Simulation summary

Task: estimate the B3LYP result for In3Al3P3Sb2As(10-10) [P31m] (6.3 Å thick).
Answer: computed electronic band gap 1.59 eV

In experiments on bulk TaSe2 (2H, P63/mmc), the band gap is 0 eV (a metal, no gap).
Q: What does PBE+D3(BJ) give for a two-dimensional (2D) nanosheet of 4Hb-TaSe2 [P63/mmc] (5-layer)?
A: The computed electronic band gap is 0.00 eV.

Task: estimate the PBE result for the (100) surface of GdPd2P2 [I4/mmm] (8.2 Å film).
Answer: computed electronic band gap 0.00 eV

Q: What does r2SCAN give for CaBAs(010) [C2/m] (3.6 Å thick)?
A: The computed electronic band gap is 0.00 eV.

Task: estimate the PBEsol result for the (0001) surface of beta-Ge3N4 [P63/m] (4.6 Å film).
Answer: computed electronic band gap 0.38 eV

Task: estimate the HSE06@PBE result for HfCl4 [P2/c].
Answer: computed electronic band gap 5.45 eV

Task: estimate the HSE06@PBE result for HfZrO4(100) [I-4m2] (4.0 Å thick).
Answer: computed electronic band gap 6.27 eV

Q: What does HSEsol give for ZnSiN2(11-20) [P3m1] (6.1 Å thick)?
A: The computed electronic band gap is 2.56 eV.

Task: estimate the PBE result for Cu3Au-type TiPt3(111) (9.0 Å thick).
Answer: computed electronic band gap 0.00 eV

Q: What does PBE give for Li3AgPd2H4 [Amm2] (remark: doubtful: it relaxed to a cell whose proportions differ from the given one's by over 8%)?
A: The computed electronic band gap is 0.00 eV.

In experiments on ZnAs (Pbca), the band gap is 0.9 eV (diffuse reflectance).
Q: What does HSE06@PBE give for CdSb-type ZnAs?
A: The computed electronic band gap is 0.92 eV.

Q: What does mBJ give for Sr2ZrTiO6 [P4/mmm]?
A: The computed electronic band gap is 3.35 eV.

Q: What does WC give for Fe2CoPt(001) [Cmcm] (4.1 Å thick)?
A: The computed electronic band gap is 0.00 eV.

Task: estimate the PW91 result for the (110) surface of TiZrC2 [P4/mmm] (6.8 Å film).
Answer: computed electronic band gap 0.00 eV

Task: estimate the PBE result for PNbS4(100) [I-4] (11.3 Å thick) (remark: doubtful: the cells may differ in a second way, such as a distortion that only some of them made, so their differences needn't come from the stated change).
Answer: computed electronic band gap 0.91 eV

Q: What does PBEsol give for YAgTi2O6 [Pmn21]?
A: The computed electronic band gap is 1.39 eV.